| compound | symmetry | system | functional | remark | result | lab value |
|---|---|---|---|---|---|---|
| silver copper oxide (AgCuO<sub>2</sub>) | C2/m | - | r2SCAN+U, with independent particles | - | Im(ñ) of the film at 365 nm 1.55; refractive index n of the film at 365 nm 1.42 | - |
| CdZn4S5 | R3m | - | DFT-HSE06 | - | theoretical smallest valence-to-conduction band separation at the same k-point 2.72 eV | CdZn4S5 (alloy, F-43m): band gap = 3.25 eV (film, 190 nm, optical absorption) |
| Li2Rh3As | P-3m1 | - | DFT-r2SCAN | - | r2SCAN resistivity of a square wire of width 8 nm at 300 K 20.0 μΩ cm | - |
| AgIr3O8 | Cmmm | (201) surface | DFT-r2SCAN | - | surface energy σ 1.2 J/m^2 | - |
| lithium indium aluminum silicide (Li<sub>2</sub>InAlSi<sub>2</sub>) | I-42d | - | r2SCAN+rVV10 | - | volumetric mass density 3.17 g/cm³; formation energy with respect to competing phases 19 meV/atom; energy of cohesion 3.44 eV per atom | - |
| Cs<sub>3</sub>CuSn<sub>4</sub> intermetallic | Pmmn | temperature: 300 | DFT-HSE06 | - | BTE-predicted c-direction phonon thermal conductivity κ<sub>ph</sub> at 300 K in HSE06 0.62 W/m-K | - |
| γ-germanium(II) selenide | - | - | r2SCAN+rVV10 | - | shear modulus G 22 GPa; E 55 GPa | - |
| Ge4Si5O18 | C2 | - | DD-r2SCANH with spin-orbit coupling | - | theoretical bandgap 9.1 eV | - |
| ordered Ge<sub>0.25</sub>Si<sub>0.75</sub> | I-42d | (114) slab | DFT-r2SCAN | may be polar | surface energy σ 1.5 J/m^2 | - |
| barium zinc sulfide (Ba<sub>2</sub>ZnS<sub>3</sub>) | Pnma | - | DFT-r2SCAN | - | V/N 27 Å³ per atom | volume = 26.74 Å³/atom (diffraction) |
| RuB2 | Pmmn | start: r²SCAN | G0W0 from r2SCAN | - | G0W0 quasiparticle weight at the Fermi level (r2SCAN starting point) 0.72; G0W0 band narrowing at the Fermi level (r2SCAN starting point) -1 %; occupied quasiparticle bandwidth from one-shot GW on r2SCAN 14.62 eV | - |
| TiPt5Hg2 | P4/mmm | - | DFT-r2SCAN | - | V/N 16 Å³ per atom | - |